Computed values

With PBEsol, we obtain for LaNbO4 in Cmmm a theoretical band gap E_g of 1.98 eV. Experimentally, LaNbO4 (monoclinic fergusonite, C2/c) has a band gap of 4.35 eV (powder, UV-vis diffuse reflectance).
Calculations on TiWO5 in Amm2 with vdW-DF (remark: doubtful: it includes the strain energy of another functional's geometry) yield a formation energy from the elements of -2.64 eV/atom.
Calculations on TaNb2VO10 in Pm (+1% [010] uniaxial strain) with PBEsol+U (remark: doubtful: the differences between the cells may be largely numerical noise or rounding) yield a harmonic average of the effective mass of holes over crystal directions of 2.460 m₀.
With r2SCAN, we obtain for KFeSe2 in C2/c (+1.5% biaxial strain in the (001) plane) a theoretical minimum direct energy gap of 1.076 eV.